AlSc2N3 (No. 164)
functional: PET-OMat-S+D3(BJ) (machine-learned potential)
volume: 10.2 Å³ per atom

Pd4Se3S5 (R3), +1.6% biaxial strain in the (0001) plane
functional: PBEsol
volume: 18.0 Å³ per atom

Sn4Si3C (No. 6)
functional: GFN1-xTB (tight binding)
volume: 19.1 Å³ per atom

InHF2 (No. 123)
functional: PET-OMAD-S (machine-learned potential)
volume: 16.4 Å³ per atom

ordered PbS0.5Se0.5 (No. 166), ε_biax = +1% in the (0001) plane
functional: PET-MAD-S 1.6 (machine-learned potential)
volume: 28.4 Å³ per atom

hexagonal Ti3Sn
functional: PBE
volume: 18.0 Å³ per atom

Pt5SbPb (No. 123)
functional: PET-MAD-S 1.6 (machine-learned potential)
volume: 18.4 Å³ per atom

TaMoGe2Si2 (No. 8)
functional: PET-OMAD-S (machine-learned potential)
volume: 14.6 Å³ per atom

4H-SiC
functional: SevenNet-l3i5 (machine-learned potential)
volume: 10.5 Å³ per atom
measured: SiC (R3m): volume 10.33 Å³/atom (diffraction)

ordered TlGaSe1.5Te0.5 (No. 156)
functional: rev-vdW-DF2
volume: 29.3 Å³ per atom

SiGe2 (No. 187)
functional: AM05
volume: 22.0 Å³ per atom

In5Sb4Bi (No. 160)
functional: PET-OMat-S+D3(BJ) (machine-learned potential)
volume: 35.8 Å³ per atom